[DFT (r2SCAN)] Co3Pd5 intermetallic in No. 123 (remark: without LO-TO splitting): maximum zone-center phonon frequency (no LO-TO splitting) = 244 1/cm
[rVV10] C6H8Cl2N2Ni in No. 13, at 1.5 GPa: calculated smallest valence-to-conduction band gap at the same k-point = 0.607 eV
[rMS-RPBEl] calcium copper germanide CaCu6Ge2 in No. 123: average DOS within approximately ±0.2 eV of the Fermi level = 0.285 states/eV per atom
[PBEsol+DMFT] barium iron tantalate in No. 123, +1.6% biaxial strain in the (001) plane, other dimensions held (remark: not the ground state): maximum PM-phase persistent d-shell moment = 4.682 μB, largest instantaneous d-shell moment m_inst = 4.713 μB
[DFT (PBEsol)] Sr3SiS in No. 221: cell volume per atom = 33.6 Å³ per atom
[DFT (PBEsol)] Ti3Co2Cu2 intermetallic in No. 139: unit-cell parameter a = 2.980 Å, lattice constant c = 20.29 Å, theoretical density = 7.164 g/cm^3, average nearest-neighbor distance ⟨dNN⟩ = 2.525 Å, minimum first-shell coordination distance d_min of Co = 2.499 Å, longest Co bond length in the first coordination shell = 2.980 Å
[optB88-vdW] Mo4TaN4 in I4/m (remark: doubtful: it includes the strain energy of another functional's geometry): formation energy per atom = -0.58 eV atom⁻¹
[PBEsol+DMFT] Fe2AlGe in Pmmm, P4/mmm order with 33% unlike pairs: maximum PM-phase persistent d-shell moment = 0.285 μB, largest instantaneous d-shell moment m_inst = 1.650 μB, quasiparticle mass enhancement = 1.452
[hybrid DFT (HSE06)] ZrPt3Ge2Si2 in Pm, on the lattice of ZrNi3Ge2Si2: average DOS within approximately ±0.2 eV of the Fermi level = 0.293 states/eV per atom
[DFT (PBEsol)] Fe6PtPdIr2 intermetallic in No. 99 (remark: not the ground state): average DOS within approximately ±0.2 eV of the Fermi level = 1.034 states/eV per atom, spin polarization near EF = 6.89 %, largest atomic spin magnetic moment = 2.711 μB
[r2SCAN+D3(BJ)] Bi2OS2 in No. 129, at 8 GPa: calculated VBM–CBM gap = 0.94 eV [experiment: Bi2OS2 (P4/nmm): optical gap 0.99 eV (from a Tauc plot that assumes a direct transition, at an unstated temperature, by diffuse reflectance, on a powder)]
[DFT (r2SCAN)] ZnAl2Te4 in P-42m: cell volume per atom = 30.8 Å³ per atom
[PET-OMat-S (machine-learned potential)] silver zinc indium selenide AgZn2InSe4 in No. 6: bulk modulus = 48 GPa
[DFT (PBEsol)] FeRu5Sn6 intermetallic in No. 12: cell volume per atom = 19.1 Å³ per atom
[r2SCAN+D3(BJ)] C10H6N4O4 in No. 69 (remark: doubtful): reciprocal of the direction-averaged inverse hole effective mass = 1.803 m0
[TASK] SrPdBr6 in R-3 (remark: doubtful): reciprocal of the direction-averaged inverse hole effective mass = 3.586 m0